First-principles data

PbHgS2 (C2/m) was studied in r2SCAN+rVV10 (remark: doubtful: the gap is so narrow that the bands may be crossed or inverted), where its calculated E<sub>gap</sub> equals 0.14 eV.
Within LDA (VWN), Bi3 Cs1 Mg4 (P4/mmm, No. 123) is found to have a calculated E<sub>gap</sub> of 0.61 eV.
Ga1 Ni2 Y2 (Immm, No. 71) (under biaxial strain of -0.75% in the (001) plane) was studied in HSE06, where its calculated E<sub>gap</sub> equals 0.00 eV.
Ca2 In2 Se5 (P-3m1, No. 164) was studied in r2SCAN+D3(BJ), where its calculated E<sub>gap</sub> equals 0.59 eV.
Ca2 F2 Te1 (I4/mmm, No. 139) (in the Sr<sub>2</sub>TeF<sub>2</sub> lattice) was studied in LDA, where its calculated E<sub>gap</sub> equals 1.45 eV.
Ba2 Bi1 La1 O6 (R-3, No. 148) was studied in MVS, where its calculated E<sub>gap</sub> equals 3.42 eV. In experiments on Ba2 Bi1 La1 O6 (C2/m), the band gap is 1.6 eV (optical absorption).
Within r2SCAN+D3(BJ), Tl3Ga3SeS2Te3 (P1) (at 1 GPa) is found to have a calculated E<sub>gap</sub> of 0.51 eV.
Within SCAN+rVV10, Ag1 Ca2 Ir1 Rh1 (Cm, No. 8) is found to have a calculated E<sub>gap</sub> of 0.00 eV.